crystal	space group	case	method	remark	highest-frequency Γ mode without LO–TO splitting [cm⁻¹]	measured
hexagonal GaAg	P-6m2, hexagonal	-	PET-MAD-S 1.6 (machine-learned potential)	without LO-TO splitting	150	-
hexagonal SnKP	P6₃mc, hexagonal	fixed KSnAs cell	rev-vdW-DF2	without LO-TO splitting	278	-
tetragonal CuBeS₂	P-4m2, tetragonal	-	PET-OMat-S (machine-learned potential)	without LO-TO splitting	544	-
rock-salt TiN	Fm-3m	-	r²SCAN	without LO-TO splitting	523	-
3R-CaSi2	R-3m	-	PBEsol	without LO-TO splitting	419	CaSi2 (layered Zintl phase, R-3m): highest zone-centre phonon = 415 cm⁻¹ (powder, Raman spectroscopy)
antifluorite Li₂Te	-	at 3 GPa	PBEsol	without LO-TO splitting	347	-
TiRu2	Cmmm	-	PBEsol	without LO-TO splitting	249	-
trigonal AlYN₂	P3m1, trigonal	-	MACE-MPA-0 (machine-learned potential)	without LO-TO splitting	653	-
D022 Al₃Ti	-	at 3 GPa	PET-OMat-S (machine-learned potential)	without LO-TO splitting	357	-
α-Mg₃Sb₂	-	at 2 GPa	PET-OMAD-S (machine-learned potential)	without LO-TO splitting	254	-
AlB2-type MoB₂	-	at 16 GPa	PET-MAD-S 1.6 (machine-learned potential)	without LO-TO splitting	913	-
tetragonal RuWTa₂	P4/mmm, tetragonal	-	PBEsol	without LO-TO splitting	209	-
cubic SnNiTi	F-43m, cubic	fixed HfNiSn cell	PW91	without LO-TO splitting	203	unstrained SnNiTi (F-43m): highest zone-centre phonon = 255 cm⁻¹ (Raman spectroscopy)
ZrSiC2	R3m	-	MACE-MPA-0 (machine-learned potential)	without LO-TO splitting	657	-
trigonal CuAgIrRu	P3m1, trigonal	-	r²SCAN	without LO-TO splitting	255	-
tetragonal Co₂YSi₂	I4/mmm, tetragonal	-	PET-OMAD-S (machine-learned potential)	without LO-TO splitting	415	-